Calculated properties

Calculations on AsCu2Fe2Sb [P4mm] with PET-OMat-S (machine-learned potential) (remark: without LO-TO splitting) yield a highest-frequency Γ mode without LO–TO splitting of 247 cm-1.
With optB88-vdW, we obtain for Pb5SSe2Te2 [R3m] (+1.2% biaxial strain in the (0001) plane) a V/N of 32.0 Å³ per atom.
Calculations on AlGaInP3 [Imm2] with PBE yield a direction-averaged hole mass m_h (harmonic mean) of 0.227 mₑ, a modulus of rigidity (Hill average) of 41.71 GPa, a Young's modulus E in the Hill approximation of 104.9 GPa, a Poisson's ratio from the Hill-averaged bulk and shear moduli of 0.258 and an estimated Vickers hardness (empirical correlation) of 6.299 GPa.
Calculations on NaLaZr2O6 [Amm2] with PBE (remark: doubtful: it includes the strain energy of another functional's geometry) yield an E_form of -3.15 eV per atom.
Calculations on IrCu7 [P4/mmm] with PBE (remark: doubtful: it includes the strain energy of another functional's geometry) yield an E_form of 0.08 eV per atom.
With PBE+D3(BJ), we obtain for GeS2Se2Sn [Pm] a V/N of 22.4 Å³ per atom.
Calculations on Ir2Co5Ni [C2/m] (-1.6% uniaxial strain along [100]) with MACE-MPA-0 (machine-learned potential) yield a strain energy of 3.419 meV/atom and a σ (uniaxial, tension positive) of -5.681 GPa.
With PBE, we obtain for HfO8Zr3 [P-4m2] (biaxial ε_∥ = +0.75%, (001) plane) a calculated minimum direct energy gap of 4.114 eV.
Calculations on Ga4SSe2Te [P3m1] (12% unlike-species pairs, P3m1 ordering) with PBE+D3(BJ) yield an E_form of -0.51 eV per atom.
With AM05+SOC, we obtain for NdSe [Fm-3m] (at the lattice parameters of NdTe) a total magnetic moment per atom of 1.92 μB per atom.
Calculations on hexagonal CrSi2 (at 4.5 GPa) with PBEsol (remark: without LO-TO splitting) yield a highest-frequency Γ mode without LO–TO splitting of 498 cm-1. In the lab, CrSi2 (P6222) shows a highest zone-centre phonon of 456 cm⁻¹ (the highest Raman-active mode, at 295 K, by Raman spectroscopy, on a single crystal).
Calculations on NaCrO2 [C2/m] with PBE yield a V/N of 10.4 Å³ per atom.